{"formula": "cubic SiO2", "sg": "Fd-3m", "case": "+3.6% uniaxial strain along [001], other dimensions held", "xc": "HSE06@PBE", "calculated minimum vertical band gap [eV]": 7.067, "observed": "unstrained SiO2 (P42/mnm): optical gap = 8.75 eV (single crystal, 290 K, optical absorption threshold)"}
{"formula": "tetragonal Hf2ZrO6", "sg": "I4/mmm", "xc": "PBEsol", "calculated minimum vertical band gap [eV]": 3.613}
{"formula": "hexagonal Y2InGaO6", "sg": "P-6m2", "case": "on the lattice of Bi2InGaO6", "xc": "HSE06@PBE", "calculated minimum vertical band gap [eV]": 3.318}
{"formula": "HP3-SiS2", "xc": "GW (G0W0 from PBE)", "calculated minimum vertical band gap [eV]": 4.219}
{"formula": "trigonal Ga2PAs", "sg": "P3m1", "xc": "GW (G0W0 from LDA)", "calculated minimum vertical band gap [eV]": 1.066, "observed": "GaP0.5As0.5 (alloy, F-43m): smallest direct gap = 2.04 eV (polycrystal, 1e+17 carriers per cm³, 300 K, electroreflectance)"}
{"formula": "trigonal BiI3", "sg": "P-3", "xc": "r2SCAN+D3(BJ)", "calculated minimum vertical band gap [eV]": 2.793, "observed": "BiI3 (R-3): smallest direct gap = 1.96 eV (single crystal, spectroscopic ellipsometry)"}
{"formula": "triclinic Ag3VO4", "sg": "P-1", "case": "+3% biaxial strain in the (001) plane", "xc": "vdW-DF-cx", "calculated minimum vertical band gap [eV]": 1.200}
{"formula": "hexagonal WMo3Te8", "sg": "P-6m2", "xc": "LDA", "calculated minimum vertical band gap [eV]": 0.954}